DFT results

Formula & Space group & Theory & Remark & Energy of formation [eV per atom] & measured \\
\hline
BaZrSi$_2$O$_7$ & #5 & DFT-PBEsol & - & -3.09 & - \\
ordered Ta$_{0.5}$Nb$_{0.5}$V$_2$ & #216 & DFT-HSE06 & - & -0.13 & - \\
Zn$_5$CdS$_2$Se$_4$ & #1 & DFT-PBEsol & - & -0.69 & - \\
Cd$_3$Zn$_3$S$_4$Se$_2$ & #156 & SCAN & doubtful: it includes the strain energy of another functional's geometry & -0.79 & - \\
AgRhS$_2$ & #166 & DFT-HSE06 & - & -0.57 & - \\
Pt2Al3 & P-3m1 & MACE-MPA-0 (machine-learned potential) & - & -0.99 & formation enthalpy = -475 kJ/mol (quoted from the de Boer and Pretorius compilations) \\
Mg$_2$GaSi & #38 & r2SCAN+D3(BJ) & doubtful: it includes the strain energy of another functional's geometry & -0.13 & - \\
H$_2$As$_2$ZrO$_6$ & #164 & DFT (LDA) & - & -1.66 & - \\
ordered MoSi$_{0.75}$Ge$_{0.25}$ & #12 & DFT-r2SCAN & - & -0.11 & - \\
Rb$_3$CuI$_2$ & #71 & PET-MAD-S 1.6 (machine-learned potential) & - & -1.01 & - \\
CaF$_2$ & #62 & DFT-r2SCAN & - & -4.21 & CaF2 (fluorite, Fm-3m): formation enthalpy = -1219.6 kJ/mol (298.15 K) \\
CdRhNiPb & #216 & DFT (LDA) & - & 0.06 & - \\
TaInSeCl$_4$ & #5 & DFT (LDA) & - & -1.30 & - \\
Ga$_2$Al$_2$N$_3$As & #25 & DFT-r2SCAN & - & -0.72 & - \\
Sc6AlSn & P4/mmm & DFT (LDA) & doubtful: it includes the strain energy of another functional's geometry & -0.36 & - \\
Mg$_3$RhAg$_2$ & #123 & DFT-r2SCAN & - & -0.32 & - \\